According to revPBE+D3, TiB [Pnma] has a net magnetization of 0.0 μB per atom.

At the PBEsol level, zircon-type LuVO4 shows an a of 7.006 Å and a unit-cell parameter c of 6.176 Å. Experiment gives it a = 7.023, c = 6.231 Å (powder XRD at ambient conditions).

At the LDA level, CuN3 [I41/a] shows an E_form of 0.3 eV atom⁻¹. In experiments on it, the formation enthalpy is 66.7 kcal/mol, or 0.723 eV/atom (298 K).

At the PET-MAD (a learned potential that was trained on r²SCAN), at its own relaxed structure and not DFT's level, CsCl-type CsI [Pm-3m] shows a volume per atom of 49 Å³/atom. Experimentally, it has a volume of 47.62 Å³/atom (diffraction).

According to BEEF-vdW, cubic RbBH4 [F-43m] has an isotropic shear modulus of 7.21 GPa, a Young's modulus (isotropic average) of 18.1 GPa, a Poisson coefficient ν in the isotropic approximation of 0.254, an elastic stiffness constant C11 of 27.8 GPa, an elastic stiffness constant C12 of 4.5 GPa and an elastic stiffness constant C13 of 4.5 GPa.

At the rVV10 level, wurtzite-derived BeSiN2 shows an a of 5.015 Å, a unit-cell parameter b of 5.792 Å and a unit-cell parameter c of 4.722 Å. In experiments on it, a = 2.869, c = 4.668 Å (mean value; basic cell, superstructure ignored, on the paper's own axes).

According to r²SCAN+rVV10, Cs2TlAgBr6 [Fm-3m] has an energy required to separate the solid into free neutral atoms of 2.82 eV atom⁻¹.

At the PBE+D3 level, K3GdF6 [P2_1/c] (remark: the highest of several in any direction) shows an ωLO(Γ) of 424 cm-1.

According to r²SCAN, monoclinic CuF2 [P21/c] has a volume per atom of 12 Å³/atom. When it is measured, the volume is 11.45 Å³/atom (diffraction).

At the r²SCAN0 level, alpha-CaSiN2 (at the r2SCAN geometry) shows a calculated band-gap energy of 5.8 eV. As measured, it has an optical gap of 4.5 eV (at an unstated temperature, by diffuse reflectance).

At the r²SCAN+D4 level, braunite Mn7SiO12 shows a volume per atom of 10 Å³/atom. Measurements on it find a volume of 10.19 Å³/atom (diffraction).

At the BEEF-vdW level, B2 CsCl shows an E_form of -2.1 eV atom⁻¹. Experimentally, it has a formation enthalpy of -106.3 kcal/mol (CsCl type, 298 K).

At the vdW-DF3-opt2 level, tetragonal FeTe [P4/nmm] shows an a of 3.613 Å and a unit-cell parameter c of 6.434 Å. Measurements on it find a = 3.822, c = 6.281 Å (tetragonal, polycrystal, 300 K, XRD Rietveld refinement).

According to revTPSS, Yb2CdS4 [Fd-3m] has a net magnetization of 0.2 μB per atom.

According to rev-vdW-DF2, Li2Pt3B [P4_332] has a volume per atom of 13 Å³/atom. In experiments on it, the volume is 12.84 Å³/atom (diffraction).

At the G0W0 from r²SCAN level, cotunnite (PbCl2) (geometry optimized at the r²SCAN+rVV10 level) shows a calculated Eg^dir of 5.76 eV. In the lab, it shows a band gap of 4.88 eV (orthorhombic, 298 K).